{"compound": "ZrSSe", "space_group": "P3m1, #156", "method": "PBE+D3(BJ)", "compression modulus [GPa]": 38}
{"compound": "Hg-1223 (HgBa2Ca2Cu3O8)", "system": "+1% (001) biaxial strain", "method": "PET-OMAD-S (machine-learned potential)", "strain energy per atom [meV per atom]": 2.435, "mean in-plane stress σ_∥ (positive = tensile) [GPa]": 2.615}
{"compound": "Ta2NbSi3C6", "space_group": "P3m1", "method": "PET-OMAD-S (machine-learned potential)", "volume per atom [Å^3/atom]": 12.2}
{"compound": "2H-tungsten(IV) selenide", "system": "-4.5% (0001) biaxial strain", "method": "PBE+D3(BJ)", "remark": "without LO-TO splitting", "highest phonon wavenumber at q = 0 (without LO–TO splitting) [cm^-1]": 315, "experimental value": "unstrained WSe2 (P63/mmc): highest zone-centre phonon = 310 cm⁻¹ (resonant Raman scattering)"}
{"compound": "Al5Sb4As", "space_group": "I-4, #82", "method": "DFT (PBEsol)", "directional harmonic mean hole mass ⟨1/m_h*⟩⁻¹ [m_0]": 0.188, "G_Hill [GPa]": 30.68, "Young's modulus E in the Hill approximation [GPa]": 78.01, "second-order elastic constant C11 [GPa]": 91.65, "second-order elastic constant C12 [GPa]": 36.21}
{"compound": "L21 ScAg2In", "method": "SCAN", "computed E_g [eV]": 0.00}
{"compound": "GeSi5N8", "space_group": "Pm, #6", "system": "+2.25% (001) biaxial strain", "method": "DFT (PBEsol)", "distance from N to its farthest first-shell neighbor [angstrom]": 1.849, "out-of-plane strain ε_⊥ for the (001) orientation [%]": -1.692}
{"compound": "MgCdGe2O6", "space_group": "R3, #146", "method": "vdW-DF", "directional harmonic mean hole mass ⟨1/m_h*⟩⁻¹ [m_0]": 2.408}
{"compound": "Pb2NbSnO6", "space_group": "I4/m, #87", "method": "MACE-MPA-0 (machine-learned potential)", "volume per atom [Å^3/atom]": 14.0}
{"compound": "Ge2Si3", "space_group": "R-3m, #166", "method": "MACE-MPA-0 (machine-learned potential)", "volume per atom [Å^3/atom]": 21.4}
{"compound": "MgZnSc4O8", "space_group": "F-43m, #216", "method": "DFT (PBEsol)", "computed smallest direct gap [eV]": 3.537}
{"compound": "CrMn3Te4", "space_group": "C2/m, #12", "method": "HSE03", "maximum atom-resolved spin moment [μB]": 4.440}